Simulation summary

Formula & Space group & Case & observed & Method & Result \\
\hline
zinc-blende InP & F-43m & (110) surface, 10.4 Å film & ionisation energy 5.69 eV ((110) face, photoelectric threshold) & HSE06@PBE & ionisation energy 5.57 eV \\
Ge$_{2}$Si$_{4}$W$_{3}$ & C2/m & gallium on the silicon site (Ga$_\text{Si}$) (next to 1 Ge, 4 Si and 5 W), with 12.5% gallium & - & DFT-PBEsol & a-axis length 12.17 Å; b lattice parameter 4.584 Å; lattice parameter c 4.608 Å; average distance from the impurity site to the 10 nearest atoms 2.664 Å; volumetric strain based on volume per atom 0.910 % \\
wurtzite CdSe & P6$_{3}$mc & - & shear modulus 15.3 GPa, Young's modulus 50 GPa, C11 74.1 GPa (hexagonal, single crystal, constant electric field), C12 46.09 GPa (single crystal, 300 K), C13 39.3 GPa (hexagonal, single crystal, constant electric field), C33 83.55 GPa (hexagonal, single crystal, 298 K) & DFT-PBEsol & G$_{H}$ 14.96 GPa; Young's modulus E in the Hill approximation 40.93 GPa; second-order elastic constant C$_{11}$ 72.95 GPa; second-order elastic constant C$_{12}$ 44.41 GPa; second-order elastic constant C$_{13}$ 37.53 GPa; second-order elastic constant C$_{33}$ 82.20 GPa \\
CHfN$_{2}$Ti$_{2}$ & Immm & - & - & DFT-PBEsol & volume 10.3 Å³ per atom \\
Hf3NbN4 & C2/m & (100) surface, 5.2 Å film & - & PET-OMAD-S (machine-learned potential) & E$_{surf}$ 2.67 J/m2 \\
AuCuSn$_{2}$ (10$\bar{1}$0) surface & P$\bar{3}$m1 & 7.3 Å thick layer & - & MACE-MPA-0 (machine-learned potential) & E$_{surf}$ 0.54 J/m2 \\
As$_{4}$KRbRe$_{4}$ & C2/m & - & - & DFT (LDA) & E$_{form}$ -0.06 eV per atom \\
GeSi$_{3}$Ti$_{2}$ (100) surface & C2 & 4.2 Å thick layer & - & DFT-PBEsol & mean nearest-neighbor separation 2.460 Å; film thickness t from the outermost nuclear positions 2.441 Å; minimum atomic pair distance r$_{min}$ 2.407 Å \\
GaNi$_{2}$Zn & - & thin film exposing the (110) face, ~8 Å thick, outermost Ga replaced by Pb & - & DFT (LDA) & average DOS within approximately ±0.2 eV of the Fermi level 0.581 states/eV per atom \\
CdTe$_{2}$Zn (11$\bar{2}$0) surface & P3m1 & 8.8 Å thick layer & - & DFT-r2SCAN & mean nearest-neighbor separation 2.656 Å; film thickness t from the outermost nuclear positions 7.445 Å; minimum atomic pair distance r$_{min}$ 2.577 Å \\
GeSi$_{3}$W$_{2}$ (010) surface & Amm2 & 9.2 Å thick layer & - & PET-MAD-S 1.6 (machine-learned potential) & E$_{surf}$ 2.00 J/m2 \\
HNi (110) surface & Fm$\bar{3}$m & 11.7 Å thick layer & - & DFT-PBEsol & average DOS within approximately ±0.2 eV of the Fermi level 0.537 states/eV per atom \\